NbCoOs (space group Imma, No. 74); r2SCAN; V/N: 14.4 A^3/atom
YAg3PdO4 (space group P3, No. 143); r2SCAN; V/N: 13.7 A^3/atom
Mn3SiSe5 (space group Pmn21, No. 31); r2SCAN+rVV10; V/N: 21.9 A^3/atom
SrGaO (space group P4/nmm); r2SCAN; V/N: 18.0 A^3/atom
Cu3ZrO4 (space group C2/c, No. 15); r2SCAN; V/N: 12.6 A^3/atom
FeTa2Te6 (space group C2/m, No. 12), no spin; r2SCAN+rVV10; V/N: 26.4 A^3/atom
PdIn2Se4 (space group P21/c, No. 14); r2SCAN+rVV10; V/N: 24.8 A^3/atom
BaV3(PO4)2F2 (space group C2, No. 5); r2SCAN+U; V/N: 12.6 A^3/atom
elpasolite Rb2KScF6; r2SCAN; V/N: 18.4 A^3/atom [experiment: volume = 18.34 Å³/atom (300 K, diffraction)]
Zn2ZrTiTe6 (space group P-3m1); r2SCAN+rVV10; V/N: 29.3 A^3/atom
HfMoTe5 (space group Pmn21, No. 31), no spin; r2SCAN+rVV10; V/N: 28.2 A^3/atom
SrZnNiO3 (space group Pmc21, No. 26); r2SCAN+U; V/N: 12.2 A^3/atom